DFT results

Crystal  Symmetry  Case  lab value  Functional  Remark  Result
PtFe2  Fm-3m  -  -  SCAN  -  ΔE_f 0.08 eV atom⁻¹
CsCl-type ZnMn  -  -  volume 14.47 Å³/atom (diffraction)  HSE  -  cell volume per atom 15.5 Å³ per atom
MgCN2  R-3m  -  -  MS1  -  cell volume per atom 10.9 Å³ per atom
CsKPdGe2  P-6m2  biaxial ε_∥ = -1%, (10-10) plane  -  SOGGA  -  strain-induced change in total energy 2.389 meV/atom; average in-plane stress (tensile positive) -0.918 GPa
LaNiN  P42/mmc  -  -  MACE-MPA-0 (machine-learned potential)  -  minimum optical phonon frequency ω_min at the Γ point (imaginary modes negative) 70.87 1/cm
ordered Ga0.75Al0.25Sb0.5As0.5  Amm2  -  -  MACE-MPA-0 (machine-learned potential)  -  ΔE_f -0.25 eV atom⁻¹
ordered Cs2CaTe1.5S0.5  Cm  shear strain of +3% between the [001] and [010] directions  -  DFT-LDA  -  computed smallest direct gap 2.482 eV
Si2SnGe  Cc  +2% uniaxial strain along [001]  -  GGA-PBEsol  -  minimum optical phonon frequency ω_min at the Γ point (imaginary modes negative) 70.21 1/cm
solid hydrogen peroxide (HO)  P41212  +2.4% biaxial strain in the (110) plane  -  HSE06+D3  -  computed E_gap 7.28 eV
NaLi2N  I-4m2  -  -  MACE-MPA-0 (machine-learned potential)  -  bulk modulus 28 GPa
InSnSb  P3m1  -0.75% axial strain in the [0001] direction  -  HSE  without LO-TO splitting  highest optical phonon frequency at Γ 128 1/cm
Ti4Al3  P6/mmm  -  -  EAM (force field)  doubtful: it relaxed to a cell whose proportions differ from the given one's by over 8%  C44 31.02 GPa; Voigt-Reuss-Hill Poisson ratio ν_VRH 0.340; longitudinal sound velocity v_l (polycrystalline) 6.849 km/s; isotropic aggregate V_S 3.372 km/s; Θ_D (elastic) 440.4 K
TaW2MoP4  C2  -  -  GGA-PBEsol  -  bulk modulus 242 GPa
MgCu2SnTe3Se  Cm  -  -  r²SCAN  doubtful  electron effective mass 0.07 m_e
D022 VNi3  -  -0.8% axial strain in the [001] direction  -  r²SCAN  -  density of states within about 0.2 eV of the Fermi energy 0.605 states/eV per atom; average Fermi velocity 2.922 10⁵ m/s; strain-induced change in total energy 0.429 meV/atom; uniaxial stress (tension positive) -1.722 GPa
La4Ni2Zn2BC  I4/mmm  -  -  PET-OMat-S (machine-learned potential)  -  highest zone-center phonon frequency of the computed cell 743.7 1/cm
Pt6AuMn  Fm-3m  -  -  HISS  not the ground state  electron spin polarization in an energy window around E_F -18.65 %; largest atomic spin magnetic moment 4.523 μ_B
InGa5NPSb4  Pmm2  -  -  DFT-LDA  -  cell volume per atom 23.8 Å³ per atom
Mg2NbN3  C2/c  -  -  r²SCAN  -  Nb-site bond length averaged over the 5 nearest neighbours 2.043 Å
BaSrSbF  P4/nmm  -  -  DFT-LDA  doubtful: it includes the strain energy of another functional's geometry  ΔE_f -2.08 eV atom⁻¹
ordered CdS0.8Se0.2  R3m  -  -  HISS  -  computed E_gap 2.09 eV
TiCr5  C2/m  biaxial ε_∥ = -1.6%, (010) plane  -  r²SCAN  -  unit-cell edge length a 8.542 Å; b-axis lattice constant 4.135 Å; c 4.905 Å; calculated density 7.200 g/cc; mean nearest-neighbour (NN) spacing 2.443 Å; minimum first-shell distance around Ti 2.452 Å
Ta5Pt  Cmmm  -  -  r²SCAN  -  cell volume per atom 17.4 Å³ per atom
ordered MgScMo0.5W0.5O4  C2/m  +1.5% strain along [010], no Poisson relaxation  -  HSE  not the ground state  computed E_gap 1.83 eV
Sn2Si3C3  Pm  -  -  r2SCAN+SOC  -  computed E_gap 0.00 eV
Co4Ga3Ge  P4/mmm  +1% axial strain in the [110] direction  -  PET-OMat-S (machine-learned potential)  -  minimum optical phonon frequency ω_min at the Γ point (imaginary modes negative) 70.06 1/cm
V3Mn  P4/mmm  -  -  PET-OMat-S (machine-learned potential)  -  cell volume per atom 12.6 Å³ per atom
Pt2CuAl  I4/mmm  -  -  GGA-PBEsol  -  Θ_D (elastic) 330.7 K
SrVNO2  Ima2  -  -  PET-OMAD-S (machine-learned potential)  -  minimum optical phonon frequency ω_min at the Γ point (imaginary modes negative) 49.03 1/cm
NbVCo10  C2/m  -  -  MACE-MPA-0 (machine-learned potential)  -  Hill shear modulus 101.3 GPa; modulus of elasticity (Hill average) 259.3 GPa; highest zone-center phonon frequency of the computed cell 255.8 1/cm; ΔE_mix vs. Cmmm VCo5 and Cmmm NbCo5 12.50 meV/atom; Voigt-Reuss-Hill Poisson ratio ν_VRH 0.280; longitudinal sound velocity v_l (polycrystalline) 6.118 km/s
Al3AsSb2  Pmm2  -  -  r²SCAN  -  minimum optical phonon frequency ω_min at the Γ point (imaginary modes negative) 54.26 1/cm; mean phonon thermal conductivity κ_ph at a temperature of 300 K 36.87 W m⁻¹ K⁻¹; directionally averaged lattice thermal conductivity at 300 K without isotope scattering 37.88 W m⁻¹ K⁻¹
ordered Cd0.25Zn0.75S0.625Se0.375  P3m1  -  -  GGA-PBEsol  -  bulk modulus 67 GPa